## tetragonal RbInTe<sub>2</sub> (I4/mcm)
HSE06 results
calculated least direct gap: 2.17 eV
calculated band gap with spin-orbit coupling: 1.58 eV

## orthorhombic LaTiO<sub>2</sub>N (I2<sub>1</sub>2<sub>1</sub>2<sub>1</sub>)
r2SCANh results
calculated least direct gap: 2.27 eV
calculated band gap with spin-orbit coupling: 2.23 eV
density: 6.34 g/cm³
energy above competing phases: -12 meV/atom

## GaGeSe (R-3m)
HSE06 results
calculated least direct gap: 1.02 eV
calculated band gap with spin-orbit coupling: 0.97 eV

## rhombohedral Ca<sub>3</sub>Sb<sub>2</sub>Te<sub>2</sub>S<sub>4</sub> (R-3m)
HSE06 results
calculated least direct gap: 1.54 eV

## tetragonal CdZnO<sub>2</sub> (I-42d)
HSE06 results
calculated least direct gap: 1.45 eV
calculated band gap with spin-orbit coupling: 1.45 eV

## antifluorite K2Se (Fm-3m)
HSE06 results
calculated least direct gap: 3.20 eV
calculated band gap with spin-orbit coupling: 2.96 eV

## orthorhombic Sb(SO<sub>4</sub>)F<sub>3</sub> (P2<sub>1</sub>2<sub>1</sub>2<sub>1</sub>)
HSE06+D3 results
calculated least direct gap: 5.21 eV
density: 3.70 g/cm³
energy above competing phases: -57 meV/atom

## monoclinic Ba<sub>2</sub>MgAsP (C2/m)
HSE06 results
calculated least direct gap: 1.30 eV
calculated band gap with spin-orbit coupling: 1.30 eV

## rhombohedral InGa<sub>4</sub>Sb<sub>5</sub> (R3m)
HSE06 results
calculated least direct gap: 0.44 eV
calculated band gap with spin-orbit coupling: 0.18 eV

## monoclinic Cu<sub>2</sub>GeS<sub>3</sub>
r2SCANh results
calculated least direct gap: 1.16 eV
calculated band gap with spin-orbit coupling: 1.15 eV
density: 4.48 g/cm³
energy above competing phases: -8 meV/atom
lab value: band gap 1.65 eV (powder, 295 K, quantum-efficiency edge), band gap 1.59 eV (exciton photoluminescence), density 4.36 g/cm³

## monoclinic Eu<sub>5</sub>Ru<sub>2</sub>O<sub>12</sub> (C2/m)
HSE06 results
calculated least direct gap: 2.04 eV

## triclinic SmMo<sub>6</sub>Se<sub>4</sub>S<sub>4</sub> (P1)
r2SCAN results
remark: 4f levels left out
calculated least direct gap: 0.09 eV

## trirutile Bi<sub>2</sub>MgO<sub>6</sub>
r2SCANh results
calculated least direct gap: 0.97 eV
density: 7.93 g/cm³
energy above competing phases: 21 meV/atom
lab value: optical gap 1.8 eV (at an unstated temperature, on a degenerate n-type polycrystal)

## Mg3TeO6 (R-3)
HSE06 results
calculated least direct gap: 5.45 eV
density: 4.48 g/cm³
energy above competing phases: -54 meV/atom
lab value: density 4.47 g/cm³ (rhombohedral Mg3TeO6 type, X-ray density)

## rutile GeO2 (P42/mnm)
HSE06 results
calculated least direct gap: 3.65 eV
calculated band gap with spin-orbit coupling: 3.65 eV
lab value: band gap 4.68 eV (rutile, 10 K, optical absorption), band gap 4.68 eV (rutile)

## orthorhombic Cu<sub>2</sub>ZnAlF<sub>7</sub> (Imma)
HSE06 results
calculated least direct gap: 2.22 eV

## tetragonal NiSi<sub>3</sub>P<sub>4</sub> (I-42m)
HSE06 results
calculated least direct gap: 0.99 eV

## α-AgGaO<sub>2</sub>
HSE06 results
calculated least direct gap: 3.42 eV
calculated band gap with spin-orbit coupling: 2.01 eV
lab value: band gap 2.38 eV (α, delafossite); AgGaO2 (β, Pna21): band gap 2.1 eV

## SrFeTeO6 (C2)
HSE06 results
calculated least direct gap: 2.25 eV
calculated band gap with spin-orbit coupling: 2.11 eV
density: 4.96 g/cm³
energy above competing phases: 50 meV/atom

## tetragonal In<sub>2</sub>GeTe (I-42d)
r2SCANh results
calculated least direct gap: 0.60 eV
calculated band gap with spin-orbit coupling: 0.43 eV
density: 5.50 g/cm³
energy above competing phases: -15 meV/atom

## monoclinic Bi<sub>2</sub>(SeO<sub>3</sub>)<sub>2</sub>(SeO<sub>4</sub>) (C2/c)
HSE06 results
calculated least direct gap: 5.20 eV
calculated band gap with spin-orbit coupling: 4.51 eV
density: 5.78 g/cm³
energy above competing phases: -22 meV/atom

## tetragonal Li<sub>2</sub>CdTiO<sub>4</sub> (P4<sub>1</sub>22)
HSE06 results
calculated least direct gap: 4.57 eV

## rhombohedral InSnTe (R-3m)
HSE06 results
calculated least direct gap: 0.33 eV

## double perovskite Sr<sub>2</sub>DyTaO<sub>6</sub>
HSE06 results
remark: 4f levels left out
calculated least direct gap: 5.54 eV

## trigonal Rb<sub>2</sub>Ca<sub>2</sub>Si<sub>2</sub>O<sub>7</sub> (P-31m)
HSE06 results
calculated least direct gap: 6.95 eV

## orthorhombic Lu<sub>2</sub>Te<sub>3</sub> (Fddd)
HSE06 results
calculated least direct gap: 1.10 eV
calculated band gap with spin-orbit coupling: 0.74 eV

## rhombohedral CdIn<sub>4</sub>P<sub>4</sub>Se (R3m)
HSE06 results
calculated least direct gap: 1.25 eV

## trigonal Bi<sub>4</sub>HgSe<sub>7</sub> (P-3m1)
HSE06 results
calculated least direct gap: 0.75 eV
calculated band gap with spin-orbit coupling: 0.20 eV

## monoclinic Cu<sub>2</sub>HgGeTe<sub>3</sub>S (Cm)
HSE06 results
calculated least direct gap: 0.50 eV

## orthorhombic Mg<sub>2</sub>InPN<sub>4</sub> (Pmn2<sub>1</sub>)
HSE06 results
calculated least direct gap: 3.29 eV
calculated band gap with spin-orbit coupling: 3.28 eV
density: 4.39 g/cm³
energy above competing phases: 26 meV/atom

## tetragonal ZnNiGeO<sub>4</sub> (P4<sub>1</sub>22)
r2SCAN+U results
calculated least direct gap: 2.64 eV

## tetragonal Hg<sub>3</sub>ZnS<sub>4</sub> (I-42m)
HSE06 results
calculated least direct gap: 1.01 eV
calculated band gap with spin-orbit coupling: 1.00 eV